Compound; Symmetry; System; Method; Theoretical band gap [eV]; experimental value
Nb2TaVGe2; Immm, no. 71; constrained to the Zr2TaVGe2 lattice; SG4; 0.00; -
delafossite ScCuO2; R-3m, no. 166; under biaxial strain of +4.5% in the (0001) plane; PBEsol+U; 2.69; unstrained ScCuO2 (3-layer polytype, R-3m): optical gap = 3.88 eV (powder, UV-vis absorption spectra)
Na9PTe3; Pm-3m, no. 221; -; WC; 0.75; -
AlAsSSe3; P1, no. 1; uniaxial [010] strain of +1.6%; QSGW; 2.90; -
ordered Mg0.2Cd0.4Hg0.4Se; C2221, no. 20; -; B3PW91; 1.32; -
Rb4CdAs2; R-3m, no. 166; -; evGW@r²SCAN; 1.72; -
Ca3Sn2GeF18; R32, no. 155; -; GW (G0W0 from r²SCAN); 10.17; -
SiO2; P6322, no. 182; -; DSH; 10.57; SiO2 (amorphous, fused silica): band gap = 9.0 eV (298 K)